First-principles data

According to MACE-MPA-0 (machine-learned potential), Ba3PbSn2O9 [P-3m1] has an incompressibility of 124 GPa. According to PET-OMat-S (machine-learned potential), hexagonal NbNaS2 [P-6m2] has an average volume per atom of 18.3 Å³ per atom. As measured, NbNaS2 (P63/mmc) has a volume of 17.81 Å³/atom (diffraction). According to SevenNet-l3i5 (machine-learned potential), trigonal Sc2O2Se [P-3m1] has a G_Hill of 48.97 GPa, a Hill-averaged Young's modulus of 127.3 GPa, an elastic stiffness constant C11 of 166.8 GPa, an elastic stiffness constant C12 of 77.29 GPa, an elastic stiffness constant C13 of 70.63 GPa and an elastic stiffness constant C33 of 182.3 GPa. According to BEEF-vdW, trigonal BiSb5Te9 [P3m1] has a formation energy per atom of -0.14 eV/atom. According to DFT-LDA, BaTl4Sb2 [C2/m] has a density of electronic states g(E) within roughly 0.2 eV on either side of the Fermi level of 0.412 states/eV per atom. At the r2SCAN meta-GGA level, TaTi2C [Cmmm] (on the lattice of HfTi2C) shows a density of electronic states g(E) within roughly 0.2 eV on either side of the Fermi level of 0.704 states/eV per atom and a mean Fermi speed of 2.646 10⁵ m/s. According to r2SCAN meta-GGA, rhombohedral Al4Ni2PtW [R3m] (uniaxially strained by +2.25% along [11-20], zero transverse strain) has a density of electronic states g(E) within roughly 0.2 eV on either side of the Fermi level of 0.536 states/eV per atom, an E(ε) − E(0) of 5.992 meV/atom and a stress along the uniaxial loading direction (positive for tension) of 6.198 GPa. At the r²SCAN+D3(BJ)-ATM level, tetragonal NbGaBa2O6 [P4/mmm] shows a lowest ω_opt(Γ) (< 0 if imaginary) of -77.65 1/cm, an average high-frequency dielectric constant of 4.983 and an orientationally averaged refractive index in the long-wavelength limit of 2.232.